First-principles data

With GGA-PBE, we obtain for ordered MnSe0.5Te0.5 (P-4m2) (remark: not the ground state) a DOS within ~0.2 eV of E_F of 0.516 states/eV per atom, a mean Fermi speed of 2.309 10⁵ m/s, a near-E_F spin polarization of -37.38 %, a max. atomic spin moment m_s of 4.158 Bohr magnetons, a Hill-averaged shear modulus G_H of 13.18 GPa and a Young's modulus E in the Hill approximation of 36.04 GPa.
With DFT-LDA, we obtain for CoPdNiSi6 (P3m1) a DOS within ~0.2 eV of E_F of 0.215 states/eV per atom.
With GGA-PBE, we obtain for ordered Ni3Ga0.5Al0.5 (P4/mmm) (at a pressure of 1.5 GPa) a DOS within ~0.2 eV of E_F of 0.838 states/eV per atom, a near-E_F spin polarization of -42.47 % and a max. atomic spin moment m_s of 0.233 Bohr magnetons.
With GGA-PBEsol, we obtain for TaNbCN (Pm) (+1% biaxial strain in the (001) plane) a DOS within ~0.2 eV of E_F of 0.543 states/eV per atom, an energy difference ΔE with respect to the unstrained lattice of 4.857 meV atom⁻¹ and an average in-plane stress (tensile positive) of 7.150 GPa.
With GGA-PBEsol, we obtain for RhCu (P63/mmc) a DOS within ~0.2 eV of E_F of 1.491 states/eV per atom and a mean Fermi speed of 2.737 10⁵ m/s.
With MS2, we obtain for Mn3Al (Fm-3m) (remark: not the ground state) a DOS within ~0.2 eV of E_F of 0.537 states/eV per atom, a mean Fermi speed of 2.699 10⁵ m/s, a near-E_F spin polarization of -99.99 % and a max. atomic spin moment m_s of 1.784 Bohr magnetons.
With GGA-PBEsol, we obtain for CoAuCu2Sn4 (P3m1) (-2% uniaxial strain along [11-20]) a DOS within ~0.2 eV of E_F of 0.398 states/eV per atom, an energy difference ΔE with respect to the unstrained lattice of 2.186 meV atom⁻¹ and a longitudinal stress in uniaxial tension (+) or compression (−) of -1.609 GPa.
With optB86b-vdW, we obtain for TaSbSe5 (I4mm) a DOS within ~0.2 eV of E_F of 0.434 states/eV per atom.
Calculations on WMoCuAl5 (P4/mmm) ((001) plane strained biaxially by +1.6%, remaining dimensions unchanged) with GGA-PBE (remark: doubtful) yield a DOS within ~0.2 eV of E_F of 0.137 states/eV per atom and an average in-plane stress (tensile positive) of 5.748 GPa.
With GGA-PBEsol, we obtain for ZrPtGe2 (Pmn21) (+1.2% biaxial strain parallel to (010)) a DOS within ~0.2 eV of E_F of 0.396 states/eV per atom, an energy difference ΔE with respect to the unstrained lattice of 2.725 meV atom⁻¹ and an average in-plane stress (tensile positive) of 2.249 GPa.
Calculations on Co2MnGe (Fm-3m) with r²SCAN yield a DOS within ~0.2 eV of E_F of 0.315 states/eV per atom, a mean Fermi speed of 5.484 10⁵ m/s, a near-E_F spin polarization of 78.64 % and a max. atomic spin moment m_s of 3.253 Bohr magnetons. As measured, it has an ordered moment of 3.25 μB (for Mn, XMCD).
With GGA-PBE, we obtain for GdRh3B (Pm-3m) (-3.6% uniaxial strain along [001], other dimensions held) a DOS within ~0.2 eV of E_F of 0.658 states/eV per atom, a near-E_F spin polarization of 0.53 % and a max. atomic spin moment m_s of 7.035 Bohr magnetons.
With r²SCAN, we obtain for HfSi2 (Fm-3m) a DOS within ~0.2 eV of E_F of 0.795 states/eV per atom, a mean Fermi speed of 4.570 10⁵ m/s and an energy relative to the Cmcm phase of 849.6 meV atom⁻¹.
Calculations on Ti3Nb (I4/mmm) with GGA-PBE yield a DOS within ~0.2 eV of E_F of 1.674 states/eV per atom, a mean Fermi speed of 2.284 10⁵ m/s and an energy relative to the Pm-3m phase of -1.69 meV atom⁻¹.
With GGA-PBEsol, we obtain for NbPtS2Se2 (P-6m2) a DOS within ~0.2 eV of E_F of 0.674 states/eV per atom.
Calculations on B2 TiRu (Pm-3m) with r²SCAN yield a DOS within ~0.2 eV of E_F of 0.223 states/eV per atom, a mean Fermi speed of 7.471 10⁵ m/s, a Hill-averaged shear modulus G_H of 118.8 GPa, a Young's modulus E in the Hill approximation of 304.2 GPa, a single-crystal elastic constant C11 of 456.5 GPa and a single-crystal elastic constant C12 of 117.8 GPa.
With MS2, we obtain for GeSi4C (Cm) a DOS within ~0.2 eV of E_F of 0.047 states/eV per atom.
Calculations on SnCd4SeTe4 (R3m) with DFT-LDA yield a DOS within ~0.2 eV of E_F of 0.209 states/eV per atom.
Calculations on ordered CdGa1.5Al1.5 (P-4m2) with GGA-PBE yield a DOS within ~0.2 eV of E_F of 0.373 states/eV per atom.
Calculations on SnSe (P42/mmc) with r²SCAN+rVV10 yield a DOS within ~0.2 eV of E_F of 0.530 states/eV per atom and a mean Fermi speed of 5.669 10⁵ m/s.
Calculations on ordered Sn0.125Ge0.625Si0.25 (P3m1) (-1% [0001] uniaxial strain) with GFN1-xTB (tight binding) yield a DOS within ~0.2 eV of E_F of 0.104 states/eV per atom, an energy difference ΔE with respect to the unstrained lattice of 0.869 meV atom⁻¹ and a longitudinal stress in uniaxial tension (+) or compression (−) of -1.108 GPa.
Calculations on L12 Ni3Pd (Pm-3m) with GGA-PBEsol (remark: doubtful) yield a DOS within ~0.2 eV of E_F of 1.607 states/eV per atom and a mean Fermi speed of 2.341 10⁵ m/s.
Calculations on ordered Na0.5Li0.5Te (P63/mmc) ((0001) plane strained biaxially by +1.5%, remaining dimensions unchanged) with GGA-PBE (remark: doubtful) yield a DOS within ~0.2 eV of E_F of 0.073 states/eV per atom.
With GGA-PBEsol, we obtain for ZnSiBi2 (P3m1) a DOS within ~0.2 eV of E_F of 0.319 states/eV per atom and a mean Fermi speed of 4.149 10⁵ m/s.